As measured, undoped SiO2 (quartz, P3121) has a band gap of 9.0 eV (approximate). Calculations on the point defect N_O in α-quartz SiO₂ (16.7% N) with PBEsol yield a theoretical widest band gap in the vicinity of the Fermi level of 4.104 eV and a theoretical occupied-unoccupied gap of 0.491 eV.
Calculations on the point defect O_S (site 4 of 4) in aktashite (Cu₆Hg₃As₄S₁₂) (1 in 12) with BLYP yield a theoretical widest band gap in the vicinity of the Fermi level of 0.464 eV and a theoretical occupied-unoccupied gap of 0.464 eV.
With LDA, we obtain for the point defect Hᵢ⁰ in In₂GaAl₃N₆ in P3m1, no. 156 (36-atom cell) a theoretical widest band gap in the vicinity of the Fermi level of 0.571 eV and a theoretical occupied-unoccupied gap of 0.000 eV.
With WC, we obtain for the point defect V_Ba⁰ (4-fold site) in Ba₂Ta₂O₇ in Imma, no. 74 (44-atom cell) a theoretical widest band gap in the vicinity of the Fermi level of 2.862 eV and a theoretical occupied-unoccupied gap of 0.000 eV.
Measurements on undoped Si (cubic, Fd-3m) find a band gap of 1.11 eV. Calculations on the point defect Ga_Si (site 1 of 4) in Si in P1̄, no. 2 (1 in 32) with GFN1-xTB (tight binding) yield a theoretical widest band gap in the vicinity of the Fermi level of 0.311 eV and a theoretical occupied-unoccupied gap of 0.000 eV.
With r2SCAN, we obtain for the point defect V_Al⁰ (site 3 of 4) in a sheet of Al₈Te₄SeS₃ (32-atom cell) (remark: doubtful) a theoretical widest band gap in the vicinity of the Fermi level of 0.733 eV.
With SCAN, we obtain for In₃GaAl₂P₆ in P3m1, no. 156 a theoretical widest band gap in the vicinity of the Fermi level of 1.148 eV and a theoretical occupied-unoccupied gap of 1.148 eV.
Calculations on ordered In₀.₇₅Al₀.₂₅N in Pm, no. 6 with PBE0@PBE yield a theoretical widest band gap in the vicinity of the Fermi level of 1.965 eV and a theoretical occupied-unoccupied gap of 1.965 eV.
Calculations on the point defect V_O⁰ (3-fold site) in HfZr₂SiO₈ in I4̄, no. 82 (24-atom cell) with PBE0@PBE yield a theoretical widest band gap in the vicinity of the Fermi level of 3.289 eV and a theoretical occupied-unoccupied gap of 2.988 eV.
Calculations on a sheet of In3AlGa2S3Se3 with HSE06@PBE yield a theoretical widest band gap in the vicinity of the Fermi level of 2.350 eV and a theoretical occupied-unoccupied gap of 2.350 eV.
When undoped HfO2 (phase not stated) is measured, the band gap is 5.78 eV. Calculations on the point defect Hfᵢ⁰ in t-HfO₂ (under +3% of biaxial strain in the (001) plane, 24-atom cell) with HSE06@PBE yield a theoretical widest band gap in the vicinity of the Fermi level of 3.559 eV and a theoretical occupied-unoccupied gap of 1.345 eV.
Calculations on the point defect F_O (site 5 of 6) in Mg₂CdZn₃O₆ in P3m1, no. 156 (1 in 18) with LDA yield a theoretical widest band gap in the vicinity of the Fermi level of 0.524 eV and a theoretical occupied-unoccupied gap of 0.000 eV.
With LDA, we obtain for the point defect Si_As in LiAsF₆ in R3̄, no. 148 (1 in 4) a theoretical widest band gap in the vicinity of the Fermi level of 5.457 eV and a theoretical occupied-unoccupied gap of 0.000 eV.
Calculations on the point defect Ga_Cr in a sheet of GeCrTe₃ (1 in 6) with HSE06 yield a theoretical widest band gap in the vicinity of the Fermi level of 0.982 eV, a theoretical occupied-unoccupied gap of 0.982 eV, a total magnetic moment per cell of 15 μ_B and a largest local magnetic moment (spin contribution) of 3.288 μ_B.
Calculations on a neutral Sn-on-Hf antisite in Hf2Sn2S7Se in Cm (24-atom cell) with HSE06 yield a theoretical widest band gap in the vicinity of the Fermi level of 1.170 eV and a theoretical occupied-unoccupied gap of 1.170 eV.
Experimentally, unstrained PbF2 (phase not stated) has a band gap of 5.8 eV (300 K). Calculations on PbF₂ in R3̄m, no. 166 (under -3% of biaxial strain in the (111) plane) with HSE06 yield a theoretical widest band gap in the vicinity of the Fermi level of 5.706 eV and a theoretical occupied-unoccupied gap of 5.706 eV.
When CrO3 (Ama2) is measured, the band gap is 2.0 eV. Calculations on CrO₃ in Ama2, no. 40 with PBE0 yield a theoretical widest band gap in the vicinity of the Fermi level of 4.130 eV and a theoretical occupied-unoccupied gap of 4.130 eV.
As measured, undoped Al0.25Ga0.25In0.5P (alloy, F-43m) has a band gap of 2.25 eV (disordered alloy, at direct-indirect crossover composition). With r2SCAN, we obtain for the point defect Si_Al in In₂GaAlP₄ in P3m1, no. 156 (1 in 4) (remark: doubtful) a theoretical widest band gap in the vicinity of the Fermi level of 0.624 eV.
Calculations on Na3VO4 in I-42m (under +2.4% of biaxial strain in the (001) plane) with PBE yield a theoretical widest band gap in the vicinity of the Fermi level of 3.853 eV and a theoretical occupied-unoccupied gap of 3.853 eV.
Calculations on the point defect Vac_B⁰ in Mg₂BVO₆ in R3, no. 146 (40-atom cell) with PBEsol yield a theoretical widest band gap in the vicinity of the Fermi level of 1.968 eV and a theoretical occupied-unoccupied gap of 0.578 eV.
With PBEsol, we obtain for the point defect Zn_Al in In₃Al₃SbP₂As₃ in P31m, no. 157 (1 in 9) a theoretical widest band gap in the vicinity of the Fermi level of 0.679 eV and a theoretical occupied-unoccupied gap of 0.000 eV.
Calculations on the point defect V_B⁰ (next to 4 P) in B₃P₂As in I4̄m2, no. 119 (30-atom cell) with r2SCAN0 yield a theoretical widest band gap in the vicinity of the Fermi level of 1.195 eV and a theoretical occupied-unoccupied gap of 0.000 eV.
With GFN1-xTB (tight binding), we obtain for GeSi6 in Cm a theoretical widest band gap in the vicinity of the Fermi level of 0.468 eV and a theoretical occupied-unoccupied gap of 0.468 eV.
Experiment gives undoped CdSe (sphalerite, F-43m) a band gap of 1.7 eV (300 K, direct). With LDA, we obtain for the point defect V_Cd⁰ in sphalerite-type CdSe (32-atom cell) a theoretical widest band gap in the vicinity of the Fermi level of 0.666 eV and a theoretical occupied-unoccupied gap of 0.000 eV.
With PBE, we obtain for SnGe₂SeTe₂ in Cm, no. 8 a theoretical widest band gap in the vicinity of the Fermi level of 0.351 eV and a theoretical occupied-unoccupied gap of 0.351 eV.
Calculations on the point defect Bi_La in KLaTi₂O₆ in Amm2, no. 38 (1 in 4) with vdW-DF-cx (remark: doubtful: the cells may differ in a second way, such as a distortion that only some of them made, so their differences needn't come from the stated change) yield a theoretical widest band gap in the vicinity of the Fermi level of 2.230 eV and a theoretical occupied-unoccupied gap of 2.230 eV.
Measurements on BiFeO3 (R3c) find an ordered moment of 3.7 μB (perovskite, for Fe, neutron diffraction). With HSE06, we obtain for rhombohedral BiFeO₃ in R3c, no. 161 a theoretical widest band gap in the vicinity of the Fermi level of 3.543 eV, a theoretical occupied-unoccupied gap of 3.543 eV and a largest local magnetic moment (spin contribution) of 3.929 μ_B.
Measurements on CdZn3O4 (alloy, P63mc) find a band gap of 2.46 eV (film, near-band-edge luminescence). With PW91, we obtain for a neutral Zn vacancy (site 2 of 2) in CdZn3O4 in Amm2 (32-atom cell) a theoretical widest band gap in the vicinity of the Fermi level of 0.705 eV and a theoretical occupied-unoccupied gap of 0.000 eV.
With PBEsol, we obtain for the point defect Ca_Y in Y₂ScGaN₄ in R3̄m, no. 166 (25% Ca) a theoretical widest band gap in the vicinity of the Fermi level of 0.698 eV and a theoretical occupied-unoccupied gap of 0.000 eV.
Calculations on the point defect Sn_Mg in ilmenite-type MgMnO₃ (1 in 8) with r2SCAN yield a theoretical widest band gap in the vicinity of the Fermi level of 1.847 eV and a theoretical occupied-unoccupied gap of 0.000 eV.
When undoped SiC (4H, P63mc) is measured, the band gap is 3.1 eV (298 K). Calculations on the point defect V_C⁰ (site 1 of 2) in 4H-SiC (72-atom cell) with HSE06 (remark: doubtful: the moment doesn't fit the electron count, so bands are partly filled on this k-mesh) yield a theoretical widest band gap in the vicinity of the Fermi level of 1.674 eV, a theoretical occupied-unoccupied gap of 0.000 eV, a total magnetic moment per cell of 1.5 μ_B and a largest local magnetic moment (spin contribution) of 0.102 μ_B.
With HSE06@PBE, we obtain for LaSi₂NbO₈ in I4̄m2, no. 119 a theoretical widest band gap in the vicinity of the Fermi level of 4.330 eV and a theoretical occupied-unoccupied gap of 4.330 eV.